[r²SCAN] HfWTi2O8 (space group Imm2), uniaxial strain ∥ [010]: -1.6%: magnetic moment = 0.17 μ_B/atom
[WC] RbFeF4 (space group P4/mmm): magnetic moment = 0.00 μ_B/atom
[PBEsol] CoNi6Al (space group P4/mmm): magnetic moment = 0.59 μ_B/atom
[LDA] Mn2Cu3 (space group C2/m), +3% biaxial strain in the (001) plane, other dimensions held: magnetic moment = 1.35 μ_B/atom
[r²SCAN] InCr2SbO6 (space group R3): magnetic moment = 0.60 μ_B/atom
[LDA] NiAg (space group P-6m2) (remark: doubtful): magnetic moment = 0.09 μ_B/atom
[AM05] L12 Ni3Fe (space group Pm-3m), biaxial ε∥ = +1.2%, (001) plane: magnetic moment = 1.18 μ_B/atom; vs measured: unstrained Ni3Fe (Pm-3m): saturation moment per atom = 1.183 μB (magnetic induction)
[PBE] Hf3Ni4Ge2Si2 (space group Immm): magnetic moment = 0.00 μ_B/atom
[vdW-DF-cx] FeMo (space group Pm-3m): magnetic moment = 0.90 μ_B/atom
[r²SCAN] LiFePO4 (space group I-4), FM: magnetic moment = 0.57 μ_B/atom; vs measured: LiFePO4 (orthorhombic olivine, Pnma): saturation moment per atom = 0.6286 μB (single crystal, in a saturating field, 5 K, pulsed-field magnetization)
[r²SCAN] CoOsO4 (space group C2/m): magnetic moment = 0.34 μ_B/atom
[PBE+U] CrVO4-III, uniaxial strain ∥ [001]: -1.5%: magnetic moment = 0.50 μ_B/atom